compound; symmetry; system; functional; result; experiment
La1 Pt2 Sn1; No. 166; keeping the LaPt2Ga lattice; r2SCAN+SOC; "density of states within about 0.2 eV of the Fermi level 0.524 states/eV per atom; mean Fermi velocity 5.958 10⁵ m/s"; -
Cu1 In1 Sn1; No. 11; -; r2SCAN+SOC; density of states within about 0.2 eV of the Fermi level 0.270 states/eV per atom; -
H6 La1 Os1; No. 166; -; r2SCAN+SOC; "density of states within about 0.2 eV of the Fermi level 0.139 states/eV per atom; largest spin moment on one atom 0.808 μB; largest orbital moment on one atom, in size 0.006 μB"; -
ScRhNiLi; F-43m; -; r2SCAN meta-GGA; "density of states within about 0.2 eV of the Fermi level 0.338 states/eV per atom; mean Fermi velocity 6.876 10⁵ m/s"; -
Ba2 Cu3 Se5; No. 65; -; DFT (PBEsol); density of states within about 0.2 eV of the Fermi level 0.343 states/eV per atom; -
B4 Pt1 Ta3; No. 47; -; HSE06 hybrid DFT; density of states within about 0.2 eV of the Fermi level 0.307 states/eV per atom; -
SrMgAu2Ge2; P-3m1; -; PBEsol+SOC; density of states within about 0.2 eV of the Fermi level 0.361 states/eV per atom; -
Al2 As2 In1 N1; No. 8; at 4 gigapascals; HSE06 hybrid DFT; density of states within about 0.2 eV of the Fermi level 0.020 states/eV per atom; -
TiCu2Pt; P4mm; -; TM; "density of states within about 0.2 eV of the Fermi level 0.786 states/eV per atom; mean Fermi velocity 3.191 10⁵ m/s"; -
TaVSi2P2; P4mm; -; MN12-SX; density of states within about 0.2 eV of the Fermi level 0.133 states/eV per atom; -
MnCu4In; F-43m; +1% uniaxial strain along [110]; SCAN+rVV10; "density of states within about 0.2 eV of the Fermi level 0.312 states/eV per atom; spin polarisation near the Fermi level 28.11 %; largest spin moment on one atom 4.163 μB"; unstrained MnCu4In (P63mc): ordered moment 4.5 μB (for Mn, at 22 K, by neutron diffraction)
Al1 Ca3 N1; No. 221; -; HSE06 hybrid DFT; density of states within about 0.2 eV of the Fermi level 0.517 states/eV per atom; -